First-principles data

1. orthorhombic BeCdSeTe (space group Pmm2), +1.5% biaxial (100) strain at constant perpendicular cell length: r2SCAN (remark: without LO-TO splitting) highest Γ-point phonon frequency 445 cm⁻¹
2. 3R-molybdenum(IV) sulfide, +2% strain applied along the [0001] axis: rev-vdW-DF2 (remark: without LO-TO splitting) highest Γ-point phonon frequency 457 cm⁻¹; vs observed: unstrained MoS2 (P63/mmc): highest zone-centre phonon 470 cm⁻¹ (300 K, infrared reflectivity)
3. trigonal Ba₂Rh (space group P3̄m1), in the unit cell of Ba₂Au: HSE06 (remark: without LO-TO splitting) highest Γ-point phonon frequency 92 cm⁻¹
4. orthorhombic CN (space group Pnnm), under uniaxial strain of +1% in the [010] direction, other dimensions fixed: r2SCAN (remark: without LO-TO splitting) highest Γ-point phonon frequency 1343 cm⁻¹; vs observed: unstrained CN (Pbca): highest zone-centre phonon 2340 cm⁻¹ (20 K, Raman spectroscopy)
5. Al3InAs4 (space group P-43m): r2SCAN (remark: without LO-TO splitting) highest Γ-point phonon frequency 368 cm⁻¹
6. SrCa4O5 (space group C2/m): r2SCAN (remark: without LO-TO splitting) highest Γ-point phonon frequency 477 cm⁻¹
7. monoclinic MgHg₂Se₂Te (space group Cm): PBEsol (remark: without LO-TO splitting) highest Γ-point phonon frequency 273 cm⁻¹
8. monoclinic TlLiCd₃O₄ (space group Cm), in the unit cell of CsLiCd₃O₄: r2SCAN (remark: without LO-TO splitting) highest Γ-point phonon frequency 522 cm⁻¹